formula; space group; system; theory; result; measured
Ti3MoN2; C2/m; (100) surface, 8.5 Å film; OFR2; theoretical band gap E_g 0.00 eV; -
KBS2; R-3c; sodium atom occupying a potassium lattice site, 1 out of 6; PBEsol; substitution energy E_sub 0.46 eV; -
InPd5; R32; -; r2SCAN; DOS within ~0.4 eV of E_F 0.905 states/eV per atom; -
Lu4Sr2BaO9; R3; -; PBEsol; cell volume per atom 15.4 Å³ per atom; -
RuSi4P4; P1; arsenic atom occupying a phosphorus lattice site (site 4 of 4), 1 out of 24; r2SCAN; substitution energy E_sub 0.51 eV; -
Zn3Ni4Fe; P4/mmm; silver atom occupying a nickel lattice site (next to 4 Fe, 4 Ni and 4 Zn), 12.5% Ag doping; r2SCAN; "DOS within ~0.4 eV of E_F 0.477 states/eV per atom; electron spin polarization in an energy window around E_F -33.46 %; total magnetization of the cell 7.32 μB; highest spin magnetic moment among all atomic sites 3.119 μB"; -
Ir7NiSn2Ge2; Cm; -; SevenNet-l3i5 (machine-learned potential); cell volume per atom 15.5 Å³ per atom; -
AgCsPSe3; P21/c; -; HSE06; "theoretical largest energy gap near the Fermi level 2.458 eV; theoretical energy of the lowest unoccupied state relative to the highest occupied state 2.458 eV"; band gap 2.55 eV (powder, 295 K, diffuse reflectance)
SnLaSe; P4/nmm; neutral lanthanum vacancy, supercell of 24 atoms; r2SCAN; DOS within ~0.4 eV of E_F 0.482 states/eV per atom; -
Ta2La2O5Se2; I4/mmm; (1 0 1) facet, film thickness 8.0 Å; r2SCAN; ionization potential (IP) 4.99 eV; -
CaRuO3; Pnma; (001) surface, 7.9 Å film; r2SCAN; work function 4.17 eV; -
In2AgCa3; P4/mmm; (1 1 0) facet, film thickness 10.5 Å; r²SCAN+SOC; work function 3.02 eV; -